First-principles data

| Formula | Symmetry | System | Theory | Remark | Result | measured |
|---|---|---|---|---|---|---|
| tetragonal FeMnNi2(110) | P4/mmm, #123 | t_film = 7.4 Å | DFT-PBE | - | mean distance to the nearest neighbour 2.467 Å; distance between the film's outermost nuclei 6.111 Å; shortest distance between two atoms 2.441 Å | - |
| ZnSnAs2 | P3m1 | (11-20) surface, 6.3 Å film | DFT-PBE | - | electron affinity 4.99 eV | - |
| monoclinic MgSiO3 (magnesium metasilicate) | C2/m, #12 | - | MACE-MPA-0 (machine-learned potential) | - | bulk modulus 124 GPa | MgSiO3 (ilmenite): bulk modulus 212 GPa (isothermal) |
| hexagonal MoSeTe | P6_3mc, #186 | 2D sheet, 1-layer | DFT (r2SCAN) | doubtful | ionization potential 5.67 eV | - |
| hexagonal Ca3S2Se(11-20) | P-6m2, #187 | t_film = 10.0 Å | DFT-PBEsol | - | ionization potential 4.43 eV | - |
| CuPt-type GaInP2(11-20) | - | t_film = 8.1 Å | PET-OMAD-S+D3(BJ) (machine-learned potential) | - | surface energy 0.99 J/m2 | - |
| YZnSiN3 | Cc | - | revPBE | - | electron effective mass 0.68 m_e | - |
| rhombohedral AlAs5Ga2In2(11-20) | R3m, #160 | t_film = 4.1 Å | DFT-PBEsol | - | calculated smallest direct gap 1.730 eV | - |
| D022 vanadium trialuminide | - | Ge incorporated on the Al sublattice (site 2 of 2), 1-in-27 replacement | DFT-PBE | - | substitution energy 0.47 eV | - |
| Al3As2Bi | I-4m2 | (100) surface, 6.2 Å film | LAK | doubtful: it includes the strain energy of another functional's geometry | surface energy 0.69 J/m2 | - |
| monoclinic Al2As5B3 | C2, #5 | Ge incorporated on the B sublattice (site 2 of 2), 11.1% Ge doping | DFT-PBE | - | calculated widest gap near the Fermi level 0.855 eV; calculated gap between filled and empty levels 0.000 eV | - |
| 1T-TiSe2 | P-3m1 | - | DFT-PBE | - | calculated band gap 0.00 eV | band gap 0.07 eV (1T, normal state (1x1x1), 300 K, earlier equilibrium experiments) |